Computed values

KClF4 (I4/mcm) was studied in PBEsol (remark: without LO-TO splitting), where its highest zone-center phonon frequency equals 549 cm-1.
rock-salt ScSe (Fm-3m) was studied in PBE, where its density of states within about 0.2 eV of the Fermi level equals 0.644 states/eV per atom, its mean Fermi velocity equals 6.258 10⁵ m/s, its shear modulus (Hill average) equals 39.03 GPa, its Young's modulus (Hill average) equals 101.1 GPa, its elastic constant C11 equals 195.6 GPa and its elastic constant C12 equals 25.40 GPa.
WMoTe4 (P-6m2) (+3% biaxial strain in the (0001) plane, other dimensions held) was studied in rev-vdW-DF2 (remark: without LO-TO splitting), where its highest zone-center phonon frequency equals 276 cm-1.
Cd4CBr4 (I4/mmm) was studied in SevenNet-l3i5 (machine-learned potential) (remark: without LO-TO splitting), where its highest zone-center phonon frequency equals 382 cm-1.
Within PET-OMat-S (machine-learned potential), In2HfGeO7 (Cm) is found to have a shear modulus (Hill average) of 38.90 GPa and a Young's modulus (Hill average) of 105.0 GPa.
Li3Ag (I4/mmm) was studied in PBEsol, where its elastic constant C33 equals 32.26 GPa, its elastic constant C44 equals 23.20 GPa, its Poisson's ratio (Hill average) equals 0.324, its longitudinal speed of sound in a polycrystal equals 3.629 km/s, its transverse speed of sound in a polycrystal equals 1.852 km/s and its elastic Debye temperature equals 244.7 K.
ZrSiO4 (F-43m) was studied in PBEsol, where its mean electron effective mass equals 0.67 m_e.
Mn2STe (R-3m) was studied in SCAN, where its largest spin moment on one atom equals 4.041 μB.
ZrSiN2O (Cc) was studied in PBE, where its computed band gap equals 3.34 eV.
Within SevenNet-l3i5 (machine-learned potential), Ta4C5 (I4/m) (-2% (001) biaxial strain) is found to have an energy relative to the unstrained cell of 18.00 meV/atom and a mean in-plane stress, positive in tension of -12.35 GPa.
Within LDA, vacancy-ordered double perovskite Cs2SnBr6 (Fm-3m) (on the lattice of Cs2SnCl6) (remark: without LO-TO splitting) is found to have a highest zone-center phonon frequency of 242 cm-1. When unstrained Cs2SnBr6 (Fm-3m) is measured, the highest zone-centre phonon is 222 cm⁻¹ (298 K, nu3 (t1u) mode).
Within PBEsol, InGaO3 (Cm) (-1.5% uniaxial strain along [010]) is found to have a volume of 12.0 Å³/atom. In the lab, unstrained InGaO3 (P63/mmc) shows a volume of 11.42 Å³/atom (diffraction).
Within revPBE, Ba2LaTaO6 (C2/m) is found to have a computed smallest direct gap of 3.764 eV.
face-centered cubic Pd was studied in r2SCAN, where its density of states within about 0.2 eV of the Fermi level equals 2.060 states/eV per atom and its mean Fermi velocity equals 2.928 10⁵ m/s.
HfTiO4 (Pmmm) was studied in r2SCAN, where its volume equals 11.5 Å³/atom.
Within WC, cotunnite (PbCl2) (Pnma) (remark: doubtful: the k-points may have missed a band edge, or a crossing of bands) is found to have a computed smallest direct gap of 3.897 eV. When it is measured, the band gap is 4.86 eV (orthorhombic, 5 K, from n=1 and n=2 excitons, assumed hydrogenic, exciton series).
NbBi (I41md) was studied in PBE, where its lattice constant a equals 3.854 Å, its lattice constant c equals 12.53 Å, its density equals 10.77 g/cm³, its mean distance to the nearest neighbour equals 2.890 Å, its shortest distance from Nb to its first shell of neighbours equals 2.890 Å and its longest distance from Nb to its first shell of neighbours equals 2.896 Å.
Within AM05, Sr2TiSnO6 (P4/mmm) is found to have a volume of 12.7 Å³/atom.
ThAl (Cmcm) (+1.2% axial strain in the [100] direction) was studied in r2SCAN, where its lattice constant a equals 4.542 Å, its lattice constant b equals 11.43 Å, its lattice constant c equals 4.165 Å, its density equals 7.960 g/cm³, its mean distance to the nearest neighbour equals 2.915 Å and its shortest distance from Th to its first shell of neighbours equals 3.189 Å. In experiments on ThAl (Cmcm), a = 4.42 Å (on the paper's own axes). In experiments on unstrained ThAl (Cmcm), the density is 8.111 g/cm³ (X-ray density).
BaPbTi2O6 (Pmm2) was studied in PBEsol, where its computed smallest direct gap equals 2.133 eV.
SnGe (I-4m2) was studied in LDA, where its lowest optical phonon at the zone centre (negative if imaginary) equals 62.36 cm⁻¹.
Within PBEsol, Sc5AlN6 (Cm) (on the lattice of Ga5AlN6) is found to have a mean distance to the nearest neighbour of 1.992 Å and a mean distance from the Sc site to its 4 nearest neighbours of 2.097 Å.
SnSiO4 (P-3m1) (lattice fixed to that of TiSiO4) was studied in PBE, where its computed smallest direct gap equals 2.321 eV.
In2GeSiO7 (C2/m) (C2/m-ordered, unlike-pair fraction 0%) was studied in r2SCAN, where its energy relative to the Cm order equals 2.290 meV/atom.